DFT results

Compound	Space group	System	Method	Remark	Result	experiment
Fe2YGeSi	I4mm	-	HSE06	doubtful: the run may have ended in a false, metastable or unconverged electronic or spin state	mean atomic volume 15.7 Å^3/atom	-
hexagonal barium bromide	P-62m	-	r2SCAN+D3(BJ)-ATM	-	mean atomic volume 33.7 Å^3/atom	BaBr2 (Pnma): volume = 33.90 Å³/atom (diffraction)
MoTaZrSi6	P2	-	r2SCAN	-	unit-cell parameter a 4.783 Å; unit-cell parameter b 6.592 Å; c-axis length 4.810 Å; D_calc 6.740 g/cm3; average distance from each atom to its closest neighbor 2.559 Å; interaxial angle β in the conventional cell 119.3 degrees	-
zinc-blende boron phosphide	F-43m	uniaxially strained by -1% along [110]	PBE0	-	calculated band gap Eg 2.56 eV	unstrained BP (F-43m): band gap = 2.2 eV (powder, optical spectroscopy)
Sn3ZrS7Se	R3m	-	PBEsol	without LO-TO splitting	top zone-centre optical mode 322 cm-1	-
CaCd2ZnSe4	R3m	-	HSE06	-	unit-cell parameter a 4.320 Å; c-axis length 43.05 Å; D_calc 4.628 g/cm3; average distance from each atom to its closest neighbor 2.608 Å	-
Au4PtBa	Cmmm	under 1 GPa	LAK	-	average DOS within approximately ±0.2 eV of the Fermi level 0.274 states/eV per atom	-
Ti2Ge	I4/mcm	-	HSE12s	-	mean atomic volume 15.9 Å^3/atom	-
V2ScLuO8	I-4	-	HSE06	-	lowest zone-centre optic mode frequency (negative when imaginary) 139.6 cm-1	-
ferroelectric orthorhombic hafnia	-	uniaxially strained by +0.5% along [100]	CAM-B3LYP	-	calculated minimum direct band gap 9.500 eV	unstrained HfO2 (phase not stated): smallest direct gap = 5.9 eV
Al2PtIr2FeTi2	P-4m2	-	MACE-MPA-0 (machine-learned potential)	-	lowest zone-centre optic mode frequency (negative when imaginary) 63.19 cm-1	-
TiCu2Sn	I4/mmm	-	PBEsol	-	ΘD (elastic) 241.0 K	-
IrMo2Si3	P4/mmm	-	HSE06	-	calculated band gap Eg 0.00 eV	-
V2O2IBr3	P1	-	TM	-	net spin moment 0.25 Bohr magnetons per atom	-
OsNbP	F-43m	-	r2SCAN	without LO-TO splitting	top zone-centre optical mode 259 cm-1	-
Al4GaN5	R3m	under 4 GPa	r2SCAN	without LO-TO splitting	top zone-centre optical mode 885 cm-1	-
Cd4SeTe3	Pmm2	-	PBEsol	-	mean atomic volume 32.6 Å^3/atom	-
ZnNaRbF6	P312	in the unit cell of RbNaHgF6	r2SCAN+SOC	doubtful: a missing or small moment may come from starting with too little spin, or none	average DOS within approximately ±0.2 eV of the Fermi level 1.268 states/eV per atom	-
Al3In2As4Sb	Cm	-	r2SCAN-L	-	hole effective mass (harmonic mean over directions) 0.179 m0	-
Cs3RbAuI2Cl	Pm	-	r2SCAN+D4	-	mean atomic volume 49.2 Å^3/atom	-
Sn4S7Te	R3m	-	HISS	-	calculated band gap Eg 1.43 eV	-
hafnium silicate	P4/nbm	-	optB86b-vdW	-	formation energy per atom -3.31 eV/atom	HfSiO4 (hafnon (zircon structure), I41/amd): formation enthalpy = -2050.6 kJ/mol (298 K, drop solution calorimetry)
BiCa2Br	R-3m	in the unit cell of Ca2BiI	HSE06	-	calculated minimum direct band gap 1.167 eV	-
InAl3P2Sb2	P3m1	-	WC	doubtful: the gap is so narrow that the bands may be inverted	average electron effective mass 0.21 m0	-
CuAu-ordered CuInS2	P-4m2	-	PET-MAD-S 1.6+D3(BJ) (machine-learned potential)	-	lowest zone-centre optic mode frequency (negative when imaginary) 61.62 cm-1	-
Sb4Al3PAs6	R3m	-	TM	-	mean atomic volume 28.7 Å^3/atom	-
Cu2ZrHf	P4mm	-	r2SCAN	-	D_calc 9.691 g/cm3; average distance from each atom to its closest neighbor 2.694 Å; unit-cell parameter a 3.278 Å; c-axis length 6.327 Å; average Cu-site bond length (14 nearest neighbors) 2.933 Å	-
ZnHgCd2S4	R3m	-	PBEsol	-	lowest zone-centre optic mode frequency (negative when imaginary) 26.41 cm-1	-
barium hexafluorotitanate	Fm-3m	-	HSE06	-	calculated minimum direct band gap 7.187 eV	-
Cd4Zn2SSe5	P3m1	-	PBEsol	-	average electron effective mass 0.07 m0	-
HfSeTe	P3m1	under biaxial strain of +1% in the (0001) plane	r2SCAN+D3(BJ)	-	energy relative to the unstrained structure 1.793 meV atom⁻¹; mean in-plane stress σ∥ (positive = tensile) 1.110 GPa	-
InCuAuZr	F-43m	-	PBEsol	-	mean atomic volume 17.6 Å^3/atom	-